| Crystal | Space group | lab value | Method | Remark | Result |
|---|---|---|---|---|---|
| SiSe (silicon monoselenide) | P6_3mc | - | hybrid DFT (HSE06) | - | calculated smallest valence-to-conduction band separation at the same k-point 2.76 eV; density 2.69 g cm⁻³; energy relative to competing phases 456 meV atom⁻¹ |
| LuCdF5 | P21/c | - | PBE0 | - | calculated smallest valence-to-conduction band separation at the same k-point 7.60 eV; density 7.09 g cm⁻³ |
| InGaSe3 | Cm | - | hybrid DFT (HSE06) | - | calculated smallest valence-to-conduction band separation at the same k-point 1.38 eV |
| orthorhombic GeS | Pnma | smallest direct gap 1.59 eV (single crystal, 295 K, photoreflectance) | hybrid DFT (HSE06) | - | calculated smallest valence-to-conduction band separation at the same k-point 0.77 eV |
| LiBeSb | R3m | - | hybrid DFT (HSE06) | - | calculated smallest valence-to-conduction band separation at the same k-point 2.00 eV; calculated Eg (with SOC) 1.28 eV |
| HfZrON2 | Ibca | - | hybrid DFT (HSE06) | - | calculated smallest valence-to-conduction band separation at the same k-point 2.98 eV; calculated Eg (with SOC) 2.83 eV |
| La2Bi2Ti3O12 | Aea2 | - | r2SCANh | - | calculated smallest valence-to-conduction band separation at the same k-point 3.44 eV; calculated Eg (with SOC) 3.39 eV; density 7.05 g cm⁻³; energy relative to competing phases -11 meV atom⁻¹ |
| HfNS | P-3m1 | - | hybrid DFT (HSE06) | - | calculated smallest valence-to-conduction band separation at the same k-point 1.92 eV |
| AlSbTe | Pnma | - | hybrid DFT (HSE06) | - | calculated smallest valence-to-conduction band separation at the same k-point 1.51 eV |
| SrMgAl4C4 | P2/m | - | hybrid DFT (HSE06) | - | calculated smallest valence-to-conduction band separation at the same k-point 1.90 eV |
| Cs3LiHfO4 | P2_1/m | - | hybrid DFT (HSE06) | - | calculated smallest valence-to-conduction band separation at the same k-point 3.32 eV; calculated Eg (with SOC) 3.29 eV; density 4.55 g cm⁻³; energy relative to competing phases 34 meV atom⁻¹ |
| Sr2OI2 | Ibam | - | hybrid DFT (HSE06) | - | calculated smallest valence-to-conduction band separation at the same k-point 4.44 eV |
| WO2 (tungsten dioxide) | P6_3/mmc | - | hybrid DFT (HSE06) | - | calculated smallest valence-to-conduction band separation at the same k-point 2.35 eV; calculated Eg (with SOC) 1.66 eV |
| Rb3ScTe3 | C2/m | - | hybrid DFT (HSE06) | - | calculated smallest valence-to-conduction band separation at the same k-point 2.72 eV |
| H-type lanthanum disilicate | P-1 | La2Si2O7 (type G (pseudo-orthorhombic, P21/n), P21/c): density 4.61 g/cm³ (powder, 293 K, pycnometer) | r2SCAN0 | - | calculated smallest valence-to-conduction band separation at the same k-point 8.06 eV; density 5.16 g cm⁻³; energy relative to competing phases -50 meV atom⁻¹ |
| KBaPrTeS2 | Cmcm | - | hybrid DFT (HSE06) | 4f levels left out | calculated smallest valence-to-conduction band separation at the same k-point 1.25 eV; calculated Eg (with SOC) 1.15 eV |
| K2SnSi3O9·H2O | P2_1/c | - | hybrid DFT (HSE06) | - | calculated smallest valence-to-conduction band separation at the same k-point 6.02 eV |
| Au6SnGe3Si6P12 | R3m | - | hybrid DFT (HSE06) | - | calculated smallest valence-to-conduction band separation at the same k-point 0.68 eV |
| CaAlO(BO3) | C2/c | - | hybrid DFT (HSE06) | - | calculated smallest valence-to-conduction band separation at the same k-point 6.52 eV |
| LiSr2AlBi2H2 | P-4m2 | - | hybrid DFT (HSE06) | - | calculated smallest valence-to-conduction band separation at the same k-point 1.12 eV; density 5.78 g cm⁻³; energy relative to competing phases 1 meV atom⁻¹ |
| Li2Ni9Si3O16 | Cm | - | hybrid DFT (HSE06) | - | calculated smallest valence-to-conduction band separation at the same k-point 4.44 eV |
| La4O5Te | I-4m2 | - | hybrid DFT (HSE06) | - | calculated smallest valence-to-conduction band separation at the same k-point 2.19 eV |
| FeTiTe | F-43m | - | hybrid DFT (HSE06) | - | calculated smallest valence-to-conduction band separation at the same k-point 2.64 eV |
| TlTiVO5 | Pna21 | - | r2SCAN+U | - | calculated smallest valence-to-conduction band separation at the same k-point 2.92 eV |
| K2NaTlZn6O8 | P1 | - | DFT (r2SCAN) | - | calculated smallest valence-to-conduction band separation at the same k-point 1.93 eV |
| LiTlS | R-3m | - | hybrid DFT (HSE06) | - | calculated smallest valence-to-conduction band separation at the same k-point 2.31 eV |
| PbMg4GeV2O12 | I-42d | - | DFT (r2SCAN) | - | calculated smallest valence-to-conduction band separation at the same k-point 2.74 eV |
| Sr3Bi2S5F2 | Imm2 | - | hybrid DFT (HSE06) | - | calculated smallest valence-to-conduction band separation at the same k-point 1.21 eV; density 5.10 g cm⁻³; energy relative to competing phases 18 meV atom⁻¹ |
| Li5Cu(PO4)2 | Pm | - | r2SCAN+U | - | calculated smallest valence-to-conduction band separation at the same k-point 3.78 eV |
| WSb6O12 | R-3 | - | hybrid DFT (HSE06) | - | calculated smallest valence-to-conduction band separation at the same k-point 3.64 eV |
| LaYTi2O5S2 | P4/nmm | - | hybrid DFT (HSE06) | - | calculated smallest valence-to-conduction band separation at the same k-point 1.88 eV; calculated Eg (with SOC) 1.79 eV |
| GaAlF6 | P312 | - | PBE0 | - | calculated smallest valence-to-conduction band separation at the same k-point 9.40 eV; density 4.18 g cm⁻³; energy relative to competing phases 53 meV atom⁻¹ |